Simulation summary

compound  space group  case  theory  remark  result  experimental value
monoclinic In<sub>3</sub>As<sub>2</sub>Sb  Pm  tellurium incorporated on the antimony sublattice (site 1 of 2), 1 in every 4 substituted  DFT-PBE  -  cell length a 7.820 Å; lattice parameter b 4.500 Å; c-axis length 11.00 Å; avg. dopant–NN distance (4 neighbors) 2.952 Å; volume change per atom 1.384 %  -
cubic ZrOS  -  (001) slab, 5.7 Å thick film  DFT (LDA)  -  E<sub>vac</sub> − E<sub>CBM</sub> 3.49 eV  -
cubic PdTe<sub>2</sub>  Pa-3  (001) slab, 13.5 Å thick film  MACE-MPA-0 (machine-learned potential)  -  surface energy 0.19 J/m2  -
rhombohedral NiBr<sub>2</sub>  R-3m  2D sheet, thickness 1 layer  rVV10  -  E<sub>f</sub> -0.59 eV/atom  -
TiSi  -  (100) film, about 11 Å thick, with Hf for the outermost Ti  LDA+SOC  -  calculated band gap 0.00 eV  -
tetragonal IrTiO<sub>4</sub>  I-4m2  (100) slab, 7.7 Å thick film  DFT-PBE  -  DOS near E<sub>F</sub> (about ±0.2 eV) 0.350 states/eV per atom  -
wurtzite GaN  P63mc  (10-10) surface, 5.6 Å film  HSE06@PBE  -  E<sub>vac</sub> − E<sub>CBM</sub> 3.65 eV  electron affinity 4.06 eV ((10-10) face, scanning tunnelling spectroscopy in vacuum)
orthorhombic ordered Sn<sub>0.5</sub>Si<sub>0.5</sub>O<sub>2</sub>  C222<sub>1</sub>  nitrogen incorporated on the oxygen sublattice (site 1 of 2), 1 in every 16 substituted  HSE06@PBE  doubtful  calculated width of the largest electronic gap close to E<sub>F</sub> 3.121 eV  -
rhombohedral NiTiSi<sub>4</sub>  R-3m  (11-20) slab, 7.3 Å thick film  DFT (LDA)  -  DOS near E<sub>F</sub> (about ±0.2 eV) 0.497 states/eV per atom  -
zinc blende CdS  -  (110) slab, 12.4 Å thick film  DFT-HSE06  -  IP 6.62 eV  CdS (phase not stated): ionisation energy 6.7 eV (single crystal, (110) face, 1x1 surface)
Ga<sub>3</sub>In<sub>3</sub>Se<sub>4</sub>Te<sub>2</sub>  -  2D sheet  DFT-PBEsol  -  electron effective mass m* 0.17 m_0  -
orthorhombic Al<sub>3</sub>B<sub>2</sub>P<sub>5</sub>  Imm2  (100) slab, 3.6 Å thick film  HSE06@PBE  -  calculated band gap 2.18 eV  -